Simulation summary

We ran rev-vdW-DF2 on SnBr<sub>2</sub>I<sub>2</sub> in C2/c (external pressure of 1 GPa) (remark: doubtful) and found that its hole mass (harmonic mean over directions) is 0.672 m_e. We ran HSE06 on Ca3SiO in Pnma (-0.5% biaxial strain in the (010) plane) and found that its volume is 20.8 Å³ per atom. As measured, unstrained Ca3SiO (Pnma) has a volume of 20.98 Å³/atom (diffraction). We ran SevenNet-l3i5 (machine-learned potential) on FeCoPtNi in P2/m and found that its volume is 12.4 Å³ per atom. We ran r2SCAN on CoPd4In5 in P4/mmm and found that its net magnetic moment is 0.11 μB per atom. We ran LDA on Ni<sub>3</sub>In<sub>2</sub>Te<sub>2</sub> in C2/m (+1.5% biaxial strain parallel to (100)) and found that its density of states within about 0.2 eV of the Fermi level is 0.518 states/eV per atom. When VAu<sub>5</sub>As in P4/mmm is calculated with HSE12 (remark: not the ground state; doubtful: the cell isn't fully relaxed), the density of states within about 0.2 eV of the Fermi level is 0.401 states/eV per atom, the spin polarisation near the Fermi level is 30.41 % and the largest spin moment on one atom is 2.971 μB. We ran HSE06 on SrSnO<sub>3</sub> (strontium stannate) in Imma (external pressure of 10 GPa) and found that its theoretical band gap is 4.18 eV. As measured, SrSnO3 (perovskite, Pnma) at ambient pressure has an optical gap of 4.06 eV. We ran PBEsol on LiCrTe<sub>2</sub> in P-3m1 (uud spin arrangement) and found that its mean distance to the nearest neighbour is 2.767 Å.